Computed values

Task: estimate the rev-vdW-DF2 result for MoTaS4 [P-6m2, no. 187].
Answer: density 6.028 g/cm³, mean distance to the nearest neighbour 2.443 Å, lattice constant a 3.245 Å, lattice constant c 12.24 Å and mean distance from the Ta site to its 6 nearest neighbours 2.459 Å

Task: estimate the GGA-PBEsol result for Pb2SnTiO6 [Imm2, no. 44].
Answer: density 8.622 g/cm³, mean distance to the nearest neighbour 2.047 Å, lattice constant a 5.705 Å, lattice constant b 7.995 Å, lattice constant c 5.717 Å and mean distance from the Sn site to its 6 nearest neighbours 2.067 Å

Q: What does GGA-PBEsol give for Cu4SnSiO8 [C2/m, no. 12]?
A: The density is 5.997 g/cm³, the mean distance to the nearest neighbour is 1.885 Å, the lattice constant a is 10.62 Å, the lattice constant b is 5.658 Å, the lattice constant c is 5.814 Å and the β of the conventional cell is 123.0 °.

Q: What does GGA-PBEsol give for NbWTaSi6 [Fmm2, no. 42]?
A: The density is 8.214 g/cm³, the mean distance to the nearest neighbour is 2.640 Å, the lattice constant a is 4.586 Å, the lattice constant b is 8.038 Å, the lattice constant c is 13.74 Å and the mean distance from the Ta site to its 10 nearest neighbours is 2.663 Å.

In experiments on CdY2S4 (Fd-3m), the density is 3.94 g/cm³ (spinel, calculated from X-ray cell) and a = 11.196 Å (spinel).
Q: What does GGA-PBEsol give for spinel CdY2S4 [Fd-3m]?
A: The density is 4.026 g/cm³, the mean distance to the nearest neighbour is 2.590 Å, the lattice constant a is 11.14 Å and the mean distance from the Y site to its 6 nearest neighbours is 2.710 Å.

As measured, VN (NaCl type, Fm-3m) has a density of 6.102 g/cm³ (X-ray density).
Q: What does GGA-PBEsol give for WC-type VN [P-6m2]?
A: The density is 6.471 g/cm³, the mean distance to the nearest neighbour is 2.041 Å, the lattice constant a is 2.710 Å, the lattice constant c is 2.621 Å and the mean distance from the V site to its 6 nearest neighbours is 2.041 Å.

Q: What does DFT-LDA give for TaMo2N3 [P-6m2, no. 187]?
A: The density is 11.56 g/cm³, the mean distance to the nearest neighbour is 2.162 Å, the lattice constant a is 2.859 Å, the lattice constant c is 8.418 Å and the mean distance from the Mo site to its 6 nearest neighbours is 2.163 Å.

Q: What does GGA-PBEsol give for SnCO4 [C2, no. 5] (pressurized to 7.5 GPa)?
A: The density is 5.486 g/cm³, the mean distance to the nearest neighbour is 1.592 Å and the mean distance from the Sn site to its 4 nearest neighbours is 2.077 Å.

Q: What does r²SCAN give for SnSiC2 [P3m1]?
A: The density is 5.032 g/cm³, the mean distance to the nearest neighbour is 1.937 Å, the lattice constant a is 3.389 Å, the lattice constant c is 17.00 Å and the mean distance from the Sn site to its first shell of neighbours is 2.157 Å.

Task: estimate the GGA-PBEsol result for Ba2ScNbO6 [P4/mmm, no. 123] (P4/mmm atomic arrangement with 67% mixed pairs).
Answer: density 6.106 g/cm³ and mean distance to the nearest neighbour 2.179 Å

Task: estimate the GGA-PBEsol result for Rb4PtNiH4 [P4/mmm, no. 123].
Answer: density 4.540 g/cm³, mean distance to the nearest neighbour 2.137 Å, lattice constant a 4.195 Å, lattice constant c 12.46 Å and mean distance from the Rb site to its first shell of neighbours 3.105 Å

Task: estimate the DFT-LDA result for La2RuSbO6 [Fm-3m, no. 225].
Answer: density 7.758 g/cm³, mean distance to the nearest neighbour 2.159 Å, lattice constant a 7.994 Å and mean distance from the Sb site to its 6 nearest neighbours 1.990 Å

Task: estimate the GGA-PBEsol result for Li4AgInPb2 [R-3m, no. 166].
Answer: density 7.385 g/cm³, mean distance to the nearest neighbour 2.834 Å, lattice constant a 4.726 Å, lattice constant c 23.18 Å and mean distance from the Pb site to its 14 nearest neighbours 3.088 Å

Q: What does GGA-PBEsol give for ZnHg2STe2 [P3m1]?
A: The density is 7.160 g/cm³, the mean distance to the nearest neighbour is 2.572 Å, the lattice constant a is 4.354 Å, the lattice constant c is 10.65 Å and the mean distance from the Zn site to its 4 nearest neighbours is 2.566 Å.

Task: estimate the GGA-PBEsol result for In3GaP4 [I-43m, no. 217].
Answer: density 5.789 g/cm³, mean distance to the nearest neighbour 2.530 Å, lattice constant a 6.758 Å and mean distance from the P site to its 2 nearest neighbours 2.582 Å

Task: estimate the GGA-PBEsol result for ZrSiC2 [R3m, no. 160].
Answer: density 4.531 g/cm³, mean distance to the nearest neighbour 1.969 Å, lattice constant a 3.284 Å, lattice constant c 16.87 Å and mean distance from the Zr site to its 4 nearest neighbours 2.142 Å

Task: estimate the GGA-PBEsol result for MgInGa [I-4m2, no. 119].
Answer: density 4.867 g/cm³, mean distance to the nearest neighbour 2.853 Å, lattice constant a 4.771 Å, lattice constant c 6.260 Å and mean distance from the In site to its 6 nearest neighbours 2.946 Å

Task: estimate the r²SCAN result for Mg4IBr7 [Cm].
Answer: density 3.961 g/cm³, mean distance to the nearest neighbour 2.657 Å, lattice constant a 12.55 Å, lattice constant b 7.885 Å, lattice constant c 9.019 Å and β of the conventional cell 132.6 °

Task: estimate the GGA-PBE result for InGaAlAs3 [Cm].
Answer: density 4.734 g/cm³, mean distance to the nearest neighbour 2.513 Å, lattice constant a 15.46 Å, lattice constant b 4.148 Å, lattice constant c 9.912 Å and β of the conventional cell 105.7 °

Experiment gives unstrained Cs3Sb (cubic, Fm-3m) a density of 4.4 g/cm³.
Q: What does GGA-PBE give for cubic Cs3Sb [Fm-3m, no. 225] (-1% strain applied along the [110] axis)?
A: The density is 4.272 g/cm³, the mean distance to the nearest neighbour is 4.027 Å, the shortest distance from Cs to its first shell of neighbours is 4.026 Å, the longest distance from Cs to its first shell of neighbours is 4.045 Å and the mean transverse strain is 0.349 %.

Task: estimate the GGA-PBEsol result for CuIr3Ni2 [P3m1, no. 156].
Answer: density 16.46 g/cm³, mean distance to the nearest neighbour 2.548 Å, lattice constant a 2.658 Å, lattice constant c 12.49 Å and mean distance from the Cu site to its 12 nearest neighbours 2.651 Å

Q: What does rVV10 give for Sn3MgO4 [P4mm]?
A: The density is 5.034 g/cm³, the mean distance to the nearest neighbour is 2.166 Å, the lattice constant a is 3.907 Å, the lattice constant c is 9.603 Å and the mean distance from the Mg site to its 4 nearest neighbours is 2.004 Å.

Q: What does GGA-PBE give for InSc3O6 [R-3, no. 148]?
A: The density is 4.691 g/cm³, the mean distance to the nearest neighbour is 2.082 Å, the lattice constant a is 5.408 Å, the lattice constant c is 28.98 Å and the mean distance from the Sc site to its 6 nearest neighbours is 2.146 Å.

Q: What does GGA-PBEsol give for CoTi [P-3m1, no. 164]?
A: The density is 6.678 g/cm³, the mean distance to the nearest neighbour is 2.528 Å, the lattice constant a is 2.682 Å, the lattice constant c is 12.79 Å and the mean distance from the Ti site to its 12 nearest neighbours is 2.735 Å.

Task: estimate the GGA-PBE result for In2B2N3As [Pmm2, no. 25].
Answer: density 5.456 g/cm³, mean distance to the nearest neighbour 1.865 Å, lattice constant a 2.758 Å, lattice constant b 3.093 Å, lattice constant c 13.14 Å and mean distance from the In site to its first shell of neighbours 2.171 Å

Q: What does r²SCAN give for HfNbO4 [C2/m]?
A: The density is 6.745 g/cm³, the mean distance to the nearest neighbour is 1.965 Å, the lattice constant a is 13.36 Å, the lattice constant b is 3.870 Å, the lattice constant c is 6.839 Å and the β of the conventional cell is 110.9 °.

Q: What does GGA-PBE give for TaGe [P6_3/mmc, no. 194] (pressurized to 4.5 GPa)?
A: The density is 12.68 g/cm³, the mean distance to the nearest neighbour is 2.709 Å and the mean distance from the Ta site to its 6 nearest neighbours is 2.709 Å.

Q: What does GGA-PBEsol give for Ni4GeSi3 [R3, no. 146]?
A: The density is 7.018 g/cm³, the mean distance to the nearest neighbour is 2.365 Å, the lattice constant a is 6.371 Å, the lattice constant c is 7.910 Å and the mean distance from the Ni site to its 13 nearest neighbours is 2.592 Å.

Q: What does GGA-PBE give for NiAs2S6 [P-31m]?
A: The density is 3.994 g/cm³, the mean distance to the nearest neighbour is 2.371 Å, the lattice constant a is 6.173 Å, the lattice constant c is 5.052 Å and the mean distance from the S site to its 2 nearest neighbours is 2.420 Å.

Task: estimate the GGA-PBEsol result for MgHg2ZnSe4 [P-4m2, no. 115].
Answer: density 6.319 g/cm³ and mean distance to the nearest neighbour 2.551 Å

In the lab, SiC (P63mc) shows a density of 3.2 g/cm³ (2H wurtzite, single crystal, X-ray density, X-ray diffraction) and a = 3.082, c = 5.039 Å (α, hexagonal).
Q: What does r²SCAN give for 2H-SiC [P6_3mc, no. 186]?
A: The density is 3.221 g/cm³, the mean distance to the nearest neighbour is 1.883 Å, the lattice constant a is 3.075 Å, the lattice constant c is 5.048 Å and the shortest distance from Si to another atom is 1.883 Å.

Experiment gives CdS (P63mc) a density of 4.82 g/cm³ (300 K) and a = 4.134 Å (hexagonal wurtzite, powder X-ray diffraction).
Task: estimate the GGA-PBEsol result for wurtzite CdS [P6_3mc, no. 186].
Answer: density 4.832 g/cm³, mean distance to the nearest neighbour 2.525 Å, lattice constant a 4.130 Å, lattice constant c 6.721 Å and mean distance from the S site to its 4 nearest neighbours 2.526 Å